DFT results

GeSi9 (R3m), (0001)-plane biaxial strain: -2.25% / Tersoff (force field) / volume 20 Å³ per atom
CoNa3O3 (I-43m), -1.5% [001] uniaxial strain / SevenNet-l3i5 (machine-learned potential) / volume 16 Å³ per atom; vs measured: unstrained CoNa3O3 (P-1): volume 13.78 Å³/atom (diffraction)
ThCr2Si2-type Pd2LaAs2 / GGA-PBE / c-axis resistivity scaling figure of merit (ρ0λ) 13.45 10⁻¹⁶ Ω m²
VN (P63mc), +0.5% biaxial strain in the (0001) plane / SCAN / N(EF) 0.457 states/eV per atom / mean magnitude of the group velocity on the Fermi surface 2.405 10⁵ m/s
AlB2-type TaB2 (P6/mmm) / r²SCAN / near-Fermi-level density of states (DOS, window half-width ≈ 0.2 eV) 0.333 states/eV per atom / mean magnitude of the group velocity on the Fermi surface 8.961 10⁵ m/s
Ge3Si3N8 (C2), (100)-plane biaxial strain: -1% / GGA-PBEsol / CBM effective mass 0.39 m_0
ZnMgO2 (Pmc2_1), -0.8% [100] uniaxial strain / PET-MAD-S 1.6 (machine-learned potential) / volume 12 Å³ per atom
MoWO6 (P4mm) / MACE-MPA-0 (machine-learned potential) / volume 15 Å³ per atom
Mo3SnS6Se2 (P3m1) / PBE+D3(BJ) / volume 19 Å³ per atom
GaAlAsSb (P3m1), -1% biaxial strain in the (0001) plane / PBE+D4 / volume 25 Å³ per atom
Sr2SeSO6 (Pm) / revPBE (remark: doubtful: it includes the strain energy of another functional's geometry) / heat of formation -1.8 eV atom⁻¹
CuAu-ordered GaInSb2 / rSCAN / volume 32 Å³ per atom
PbRbBr3 (Pm-3m), under 2 GPa pressure / GGA-PBE (remark: without LO-TO splitting) / highest phonon wavenumber at q = 0 (without LO–TO splitting) 129 cm-1
GeTiO3 (Pm-3m) / GGA-PBE (remark: doubtful) / mh* (harmonic average over directions) 1.497 m_0
Co2RhRu (Cm), (010)-plane biaxial strain: -2% / GGA-PBEsol / near-Fermi-level density of states (DOS, window half-width ≈ 0.2 eV) 1.271 states/eV per atom / mean magnitude of the group velocity on the Fermi surface 2.741 10⁵ m/s / spin polarisation of the electronic states near the Fermi level 2.39 % / largest on-site spin moment 1.342 μ_B
CdSnSSe (R3m) / GGA-PBEsol (remark: without LO-TO splitting) / highest phonon wavenumber at q = 0 (without LO–TO splitting) 193 cm-1
LiO8 (C2/m), +2% biaxial strain in the (001) plane, other dimensions held / rev-vdW-DF2 / near-Fermi-level density of states (DOS, window half-width ≈ 0.2 eV) 0.404 states/eV per atom / strain-induced change in total energy 2.742 meV per atom / mean in-plane stress σ∥ (positive = tensile) 1.913 GPa
Cr4Mo4CN7 (P3m1), (0001)-plane biaxial strain: +0.8% / GGA-PBE (remark: doubtful) / volume 9 Å³ per atom
WSeTe, sheet, -2.4% biaxial strain in its plane / GGA-PBEsol / strain-induced change in total energy 16.27 meV per atom / average in-plane stress σ2D (+ tensile, − compressive) -3.344 N/m
CdCl2-type MnCl2 / LDA (remark: not the ground state) / heat of formation -1.2 eV atom⁻¹; vs measured: formation enthalpy -481.3 kJ/mol (scacchite, 298.15 K)
SnGe2SeTe2 (P3m1), (0001)-plane biaxial strain: +0.75% / GGA-PBEsol / strain-induced change in total energy 0.841 meV per atom / mean in-plane stress σ∥ (positive = tensile) 0.710 GPa
Ru2SrCaO6 (Imm2) / SevenNet-0 (machine-learned potential) / volume 12 Å³ per atom
vacancy-ordered double perovskite SnK2Cl6 (Fm-3m) / PET-OMat-S (machine-learned potential) / volume 30 Å³ per atom; vs measured: volume 27.64 Å³/atom (diffraction)
FeNiB2 (Pmn21) / GGA-PBEsol / unit-cell parameter a 3.070 Å / lattice parameter b 5.097 Å / c-axis lattice parameter 3.931 Å / density 7.351 g/cm3 / average nearest-neighbor distance 1.959 Å